DFT results

PBE+D3(BJ) gives trigonal selenium [P3_121] (+1.2% (0001) biaxial strain) an a-axis length of 4.091 Å, a cell length c of 5.100 Å, a density ρ of 5.323 g/cm³, an average nearest-neighbour interatomic distance of 2.439 Å, a shortest Se nearest-neighbour distance of 2.439 Å and a distance from selenium to the furthest atom in its first coordination sphere of 2.439 Å. In the lab, unstrained Se (P3121) shows a = 4.366, c = 4.954 Å (powder, X-ray diffraction reference card). In the lab, unstrained Se (hexagonal, P3121) shows a density of 4.8 g/cm³ (300 K).

GGA-PBE predicts that monoclinic copper diphosphide [P2_1/c] (+1% (010) biaxial strain) has an a-axis length of 5.862 Å, a cell length b of 4.789 Å, a cell length c of 7.617 Å, a density ρ of 4.220 g/cm³, an average nearest-neighbour interatomic distance of 2.234 Å and a shortest Cu nearest-neighbour distance of 2.271 Å. Experimentally, CuP2 (P21/c) has a = 5.8, b = 4.806, c = 7.526 Å (X-ray diffraction, on the paper's own axes). Experimentally, unstrained CuP2 (P21/c) has a density of 4.2 g/cm³.

GGA-PBE predicts that monoclinic Cd3Ga2SnO8 [Cm] (-1% (100) biaxial strain) has an a-axis length of 18.54 Å, a cell length b of 3.366 Å, a cell length c of 5.984 Å, a density ρ of 6.482 g/cm³, an average nearest-neighbour interatomic distance of 2.050 Å and a shortest Cd nearest-neighbour distance of 2.164 Å.

GGA-PBEsol predicts that tetragonal HfWO4 [P4/mmm] (-0.75% uniaxial deformation along [001]) has an a-axis length of 3.545 Å, a cell length c of 4.831 Å, a density ρ of 11.66 g/cm³, an average nearest-neighbour interatomic distance of 2.128 Å, a shortest Hf nearest-neighbour distance of 2.171 Å and a distance from hafnium to the furthest atom in its first coordination sphere of 2.171 Å.

GGA-PBE predicts that tetragonal Pt6ZnSn [P4/mmm] has an a-axis length of 5.648 Å, a cell length c of 3.997 Å, a density ρ of 17.64 g/cm³ and an average nearest-neighbour interatomic distance of 2.793 Å.

r²SCAN gives InGa3As3Sb [Cm] (+1.5% uniaxial strain along [001]) an a-axis length of 13.78 Å, a cell length b of 4.154 Å, a cell length c of 7.341 Å, a density ρ of 5.375 g/cm³, an average nearest-neighbour interatomic distance of 2.508 Å and a shortest As nearest-neighbour distance of 2.432 Å.

GGA-PBE predicts that orthorhombic HfZr2TiO8 [Cmmm] has an a-axis length of 6.812 Å, a cell length b of 6.842 Å, a cell length c of 6.372 Å, a density ρ of 6.002 g/cm³, an average nearest-neighbour interatomic distance of 2.036 Å and a shortest Zr nearest-neighbour distance of 2.097 Å.

GGA-PBEsol gives wurtzite cadmium telluride (+0.5% uniaxial deformation along [1-100]) an a-axis length of 4.583 Å, a cell length c of 7.486 Å, a density ρ of 5.874 g/cm³, an average nearest-neighbour interatomic distance of 2.802 Å, a shortest Cd nearest-neighbour distance of 2.802 Å and a distance from cadmium to the furthest atom in its first coordination sphere of 2.806 Å. When unstrained CdTe (P63mc) is measured, a = 4.57, c = 7.47 Å. When unstrained CdTe (wurtzite, P63mc) is measured, the density is 5.9 g/cm³ (300 K).

GGA-PBE gives tetragonal KMnP [P4/nmm] (remark: not the ground state) an a-axis length of 3.793 Å, a cell length c of 10.67 Å, a density ρ of 2.704 g/cm³, an average nearest-neighbour interatomic distance of 2.614 Å, a shortest Mn nearest-neighbour distance of 2.283 Å and a distance from manganese to the furthest atom in its first coordination sphere of 2.283 Å. When it is measured, a = 4.25 Å (295 K, neutron powder diffraction).

r²SCAN gives orthorhombic LiAlNb2O6 [Pmm2] (at p = 8 GPa) an a-axis length of 2.921 Å, a cell length b of 9.380 Å, a cell length c of 3.946 Å, a density ρ of 4.850 g/cm³ and an average nearest-neighbour interatomic distance of 1.840 Å.

GGA-PBEsol predicts that orthorhombic TiAl2 [Cmmm] has an a-axis length of 3.900 Å, a cell length b of 12.05 Å, a cell length c of 3.972 Å, a density ρ of 3.622 g/cm³ and an average nearest-neighbour interatomic distance of 2.710 Å. Experiment gives TiAl2 (Cmmm) a = 3.959, b = 12.094, c = 4.032 Å (diffraction, on the paper's own axes). Experiment gives TiAl2 (I41/amd) a density of 3.512 g/cm³ (X-ray density).

r²SCAN predicts that rhombohedral MgHgS2 [R3m] (-1.5% (0001) biaxial strain) has an a-axis length of 4.046 Å, a cell length c of 20.22 Å, a density ρ of 5.022 g/cm³, an average nearest-neighbour interatomic distance of 2.469 Å, a shortest Hg nearest-neighbour distance of 2.546 Å and a distance from mercury to the furthest atom in its first coordination sphere of 2.546 Å.

GGA-PBEsol predicts that trigonal GaAlN2 [P3m1] (P3m1 site ordering, fraction of unlike pairs = 50%) has an a-axis length of 3.146 Å, a cell length c of 10.19 Å, a density ρ of 4.742 g/cm³ and an average nearest-neighbour interatomic distance of 1.909 Å.

GGA-PBEsol gives tetragonal ruthenium oxide [P4_2/mnm] (-1% (001) biaxial strain) an a-axis length of 4.421 Å, a cell length c of 3.117 Å, a density ρ of 7.253 g/cm³, an average nearest-neighbour interatomic distance of 1.921 Å, a shortest Ru nearest-neighbour distance of 1.921 Å and a distance from ruthenium to the furthest atom in its first coordination sphere of 1.970 Å. In the lab, unstrained RuO2 (tetragonal, P42/mnm) shows a = 4.51, c = 3.11 Å and a density of 6.97 g/cm³ (relative density).

r²SCAN predicts that tetragonal Cs2AuTlI6 [P4/mmm] (at p = 2 GPa) has an a-axis length of 5.884 Å, a cell length c of 11.56 Å, a density ρ of 5.925 g/cm³, an average nearest-neighbour interatomic distance of 3.105 Å, a shortest Au nearest-neighbour distance of 2.750 Å and a distance from gold to the furthest atom in its first coordination sphere of 2.750 Å.

GGA-PBEsol predicts that tetragonal YSc2InN4 [I-4m2] has an a-axis length of 4.628 Å, a cell length c of 9.241 Å, a density ρ of 5.867 g/cm³ and an average nearest-neighbour interatomic distance of 2.241 Å.

rev-vdW-DF2 predicts that monoclinic MoSn2S6 [C2/m] (-2.4% (001) biaxial strain) has an a-axis length of 12.72 Å, a cell length b of 3.446 Å, a cell length c of 8.667 Å, a density ρ of 4.675 g/cm³, an average nearest-neighbour interatomic distance of 2.475 Å and a shortest Sn nearest-neighbour distance of 2.535 Å.

r²SCAN predicts that tetragonal BaCaRu2O6 [P4/mmm] (at p = 10 GPa) has an a-axis length of 3.894 Å, a cell length c of 7.769 Å, a density ρ of 6.703 g/cm³, an average nearest-neighbour interatomic distance of 2.090 Å and an average distance from the Ru site to its 6 nearest neighbors of 1.947 Å.

GGA-PBEsol gives trigonal MgZnTe2 [P3m1] (+1.6% (0001) biaxial strain) an a-axis length of 4.471 Å, a cell length c of 7.221 Å, a density ρ of 4.581 g/cm³, an average nearest-neighbour interatomic distance of 2.686 Å, a shortest Te nearest-neighbour distance of 2.640 Å and a distance from tellurium to the furthest atom in its first coordination sphere of 2.802 Å.

r²SCAN gives monoclinic Ta3VO10 [Pm] (-1.5% (001) biaxial strain) an a-axis length of 3.835 Å, a cell length b of 3.733 Å, a cell length c of 12.88 Å, a density ρ of 6.786 g/cm³, an average nearest-neighbour interatomic distance of 1.857 Å and a shortest O nearest-neighbour distance of 1.608 Å.

GGA-PBEsol gives monoclinic HfTiGe2O8 [Pm] (+1.6% uniaxial deformation along [010]) an a-axis length of 6.017 Å, a cell length b of 3.838 Å, a cell length c of 8.798 Å, a density ρ of 4.083 g/cm³, an average nearest-neighbour interatomic distance of 1.814 Å and a shortest O nearest-neighbour distance of 1.744 Å.

GGA-PBEsol predicts that orthorhombic La2YAl3O9 [Cmmm] (at p = 3 GPa) has an a-axis length of 5.269 Å, a cell length b of 15.79 Å, a cell length c of 3.722 Å, a density ρ of 6.346 g/cm³ and an average nearest-neighbour interatomic distance of 2.007 Å.

rev-vdW-DF2 gives trigonal PtSnV2Se8 [P3m1] (+1% (0001) biaxial strain) an a-axis length of 3.684 Å, a cell length c of 22.75 Å, a density ρ of 6.505 g/cm³, an average nearest-neighbour interatomic distance of 2.580 Å, a shortest Se nearest-neighbour distance of 2.514 Å and a distance from selenium to the furthest atom in its first coordination sphere of 2.702 Å.

GGA-PBE gives tetragonal Fe4Ti4Si7 [I4/mmm] an a-axis length of 12.65 Å and a cell length c of 4.876 Å.